Computed values

## cubic CsBaHgBi (space group F-43m)
WC results
calculated energy band gap: 0.52 eV

## rhombohedral Ti<sub>3</sub>Cu<sub>2</sub>AgS<sub>8</sub> (space group R-3m)
DFT (r2SCAN) results
calculated energy band gap: 0.00 eV

## SnC (space group P-4m2)
optB86b-vdW results
calculated energy band gap: 0.00 eV

## trigonal ordered PbHgS<sub>0.5</sub>Se<sub>1.5</sub> (space group P3m1)
DFT (PBEsol) results
calculated energy band gap: 0.33 eV

## MoPt2S6 (space group C2/m)
hybrid DFT (HSE06) results
calculated energy band gap: 0.00 eV

## monoclinic ZnTeSe<sub>2</sub> (space group C2/m)
sX-LDA results
calculated energy band gap: 0.00 eV

## trigonal MnTiSb<sub>2</sub> (space group P-3m1), lattice fixed to that of MnHfSb<sub>2</sub>
HSE12 results
calculated energy band gap: 0.00 eV

## orthorhombic Fr<sub>3</sub>KBr<sub>4</sub> (space group Cmmm), under uniaxial strain of +3% in the [010] direction
DFT (r2SCAN) results
calculated energy band gap: 4.29 eV

## trigonal magnesium hexafluorotitanate (space group P-31c), under uniaxial strain of -3% in the [0001] direction
hybrid DFT (HSE06) results
calculated energy band gap: 7.02 eV

## hexagonal Ta<sub>2</sub>IrAl<sub>3</sub> (space group P6<sub>3</sub>/mmc), at 4 gigapascals
hybrid DFT (HSE06) results
calculated energy band gap: 0.00 eV

## RhCo3 (space group P-6m2), -1% uniaxial strain along [0001]
DFT (PBEsol) results
calculated energy band gap: 0.00 eV

## layered perovskite strontium pyroniobate (space group Cmc2<sub>1</sub>), -4.5% (001) biaxial strain
DFT (r2SCAN) results
calculated energy band gap: 3.53 eV
lab value: unstrained Sr2Nb2O7 (layered perovskite, Cmc21): band gap = 3.9 eV

## triclinic C<sub>18</sub>H<sub>12</sub>N<sub>2</sub>S<sub>2</sub> (space group P-1), at 4 gigapascals
HSEsol results
remark: doubtful: the result may owe much to the strain of another method's geometry
calculated energy band gap: 0.00 eV

## monoclinic PtPdSi<sub>2</sub> (space group P2<sub>1</sub>/m), -1% (100) biaxial strain
DFT (r2SCAN) results
calculated energy band gap: 0.00 eV

## Ni3AgSn2Sb (space group Cm), -1.5% biaxial strain in the (100) plane
r²SCAN+rVV10 results
calculated energy band gap: 0.00 eV

## tetragonal scandium niobate (space group P-4m2)
hybrid DFT (HSE06) results
calculated energy band gap: 3.31 eV
lab value: ScNbO4 (monoclinic wolframite-type, P2/c): band gap = 4.8 eV (powder, UV-vis diffuse reflectance)

## PICl6 (space group P-421m)
r²SCAN+D4 results
calculated energy band gap: 2.52 eV

## orthorhombic ordered Cs<sub>2</sub>AgAs<sub>0.5</sub>Sb<sub>0.5</sub> (space group Amm2)
CAM-B3LYP results
calculated energy band gap: 4.03 eV

## orthorhombic CrFI<sub>2</sub> (space group Immm)
PBEsol+DMFT results
calculated energy band gap: 0.90 eV

## monoclinic TaI<sub>3</sub>Br (space group C2/m)
GW (G₀W₀@HSE06) results
calculated energy band gap: 1.59 eV

## scheelite calcium tungstate
DFT (LDA) results
calculated energy band gap: 3.91 eV

## trigonal Ti<sub>2</sub>FeF<sub>9</sub> (space group P-3m1)
DFT (PBEsol) results
calculated energy band gap: 0.00 eV

## tetragonal WTiO<sub>4</sub> (space group I4<sub>1</sub>md)
AM05+U results
calculated energy band gap: 0.00 eV

## Zr3O (space group P6322), +3% biaxial strain in the (11-20) plane, other dimensions held
DFT (r2SCAN) results
calculated energy band gap: 0.00 eV